DFT results

GGA-PBEsol gives tetragonal PbTiO3 (+1.5% equibiaxial strain in (001), other strain components zero) a ⟨dNN⟩ of 2.004 Å, a shortest O nearest-neighbour distance of 1.763 Å and a longest O bond length in the first coordination shell of 1.998 Å. GGA-PBEsol gives Ba2SrSn3O9 in Cmmm (remark: doubtful) a hole conductivity effective mass (directional harmonic mean) of 0.979 m_0. GGA-PBEsol gives Na6Cl5I in Cmmm (+1.5% biaxial strain in the (001) plane) an average volume per atom of 24.5 Å³ per atom. PBE0@PBE predicts that a freestanding sheet of AuAlSe2 has a theoretical bandgap energy of 2.00 eV. rSCAN predicts that orthorhombic WCoSi in Amm2, No. 38 ([010] axis strained uniaxially by -1.6%) has an average DOS within approximately ±0.4 eV of the Fermi level of 0.544 states/eV per atom. GGA-PBEsol gives monoclinic Al6PAs2Sb3 in Pm, No. 6 a bulk modulus B of 63 GPa. rev-vdW-DF2 gives GeS in P63mc a total-energy difference E − E_Pnma of 202.6 meV per atom. TPSS predicts that hexagonal ScTaGeO in P-6m2, No. 187 (remark: doubtful: it includes the strain energy of another functional's geometry) has a ΔEf of -1.13 eV/atom. PBE+D3(BJ) gives In3Ga3S2Se4 in Cm (-1.5% biaxial strain in the (001) plane) a strain energy of 2.567 meV per atom and a direction-averaged in-plane stress σip (positive for tension) of -1.015 GPa. GGA-PBE predicts that trigonal AgTlSe2 in P3m1, No. 156 has a Debye characteristic temperature from elastic data of 130.6 K. GGA-PBEsol gives tetragonal BaPtSi3 in I4mm, No. 107 ([001] axis strained uniaxially by -1%) a mean transverse normal strain of 0.296 %. AM05 predicts that tetragonal Sr3Nb2SnO9 in P4/mmm, No. 123 has a theoretical bandgap energy of 0.00 eV. MACE-MPA-0 (machine-learned potential) predicts that trigonal Sr3HfTi2O9 in P-3m1, No. 164 has a ΔEf of -3.37 eV/atom. GGA-PBEsol predicts that tetragonal TiMoAl6 in P4/mmm, No. 123 has a ΔEf of -0.36 eV/atom. GGA-PBEsol predicts that wurtzite GaN in P63mc (+0.5% biaxial strain in the (0001) plane) has an out-of-plane strain normal to (0001) of -0.239 %. GGA-PBE predicts that trigonal GaAlN2 in P3m1, No. 156 has a GH of 112.0 GPa, a VRH-averaged elastic modulus E of 279.2 GPa, an elastic tensor component C11 of 348.9 GPa, an elastic tensor component C12 of 119.8 GPa and an elastic tensor component C13 of 86.45 GPa. GGA-PBE gives a freestanding sheet of WSSe (remark: without LO-TO splitting) a highest phonon wavenumber at q = 0 (without LO–TO splitting) of 411 cm⁻¹. SCAN predicts that tetragonal SiC3 in P-4m2, No. 115 has an average volume per atom of 7.9 Å³ per atom. PET-OMat-S (machine-learned potential) predicts that tetragonal In6GaP5As2 in I4mm, No. 107 ((001) biaxial strain, ε = +1.6%) has an average volume per atom of 22.4 Å³ per atom. In the lab, unstrained ZnV2O6 (C2) shows a volume of 11.07 Å³/atom (diffraction). PET-OMat-S (machine-learned potential) predicts that monoclinic ZnV2O6 in C2, No. 5 ([001] axis strained uniaxially by +0.5%) has an average volume per atom of 14.6 Å³ per atom. GGA-PBE gives trigonal PtAuSn2 in P-3m1, No. 164 an elastic tensor component C13 of 75.03 GPa, an elastic tensor component C33 of 159.4 GPa, an elastic tensor component C44 of 30.07 GPa, a Hill-averaged Poisson ratio of 0.376, a longitudinal wave velocity of the polycrystalline aggregate of 3.297 km/s and a polycrystalline transverse sound velocity of 1.469 km/s. As measured, Si3N4 (P63/m) has a volume of 10.40 Å³/atom (295 K, diffraction). SevenNet-0 (machine-learned potential) predicts that β-Si3N4 in P63/m (started as P63) has an average volume per atom of 10.6 Å³ per atom. PET-OMat-S (machine-learned potential) gives Ta10Ge3Si3 in Fmm2 (+1% uniaxial strain along [001]) a strain energy of 1.548 meV per atom and a uniaxial stress (+ tensile, − compressive) of 3.056 GPa. Experiment gives CsSnI2Br (phase not stated) an optical gap of 1.37 eV (Tauc plot). PBE0@PBE predicts that CsSnI2Br in Imma (C2/m order) has a theoretical bandgap energy of 1.30 eV.